First-principles data

According to MACE-MPA-0+D3(BJ) (machine-learned potential), MgCdZnO$_{3}$ (space group #4) (-3% (001) biaxial strain) has a volume of 13.0 Å³/atom.
At the CHGNet 0.3.0+D3(BJ) (machine-learned potential) level, orthorhombic silicon diselenide shows a volume of 26.0 Å³/atom. Experiment gives it a volume of 28.25 Å³/atom (diffraction).
According to PET-MAD-S 1.6 (machine-learned potential), Pt$_{4}$Pb$_{7}$Sb (space group #146) has a volume of 25.5 Å³/atom.
According to LAK, PtCu$_{2}$ (space group #225) has a volume of 16.7 Å³/atom.
According to DFT (PBEsol), Hf$_{2}$ZrNbO$_{8}$ (space group #115) has a volume of 10.7 Å³/atom.
At the DFT (PBEsol) level, Sc$_{2}$RuFeO$_{6}$ (space group #146) shows a volume of 10.8 Å³/atom.
According to PBE+U, BaCoMn$_{2}$O$_{6}$ (space group #12) has a volume of 11.8 Å³/atom.
According to SevenNet-l3i5 (machine-learned potential), ordered Si$_{0.5}$Ge$_{0.5}$ (space group #51) has a volume of 21.9 Å³/atom.
At the PET-OMAD-S (machine-learned potential) level, rocksalt aluminum antimonide (space group #225) shows a volume of 23.0 Å³/atom. In the lab, AlSb (F-43m) shows a volume of 28.86 Å³/atom (diffraction).
According to GFN1-xTB (tight binding), ordered Ge$_{0.75}$Si$_{0.25}$ (space group #115) has a volume of 23.7 Å³/atom.
At the DFT (PBE) level, Mg$_{2}$CdZnS$_{4}$ (space group #121) shows a volume of 23.0 Å³/atom.
According to MACE-MPA-0 (machine-learned potential), GdCuInO$_{4}$ (space group #107) (under 4 GPa) has a volume of 12.2 Å³/atom.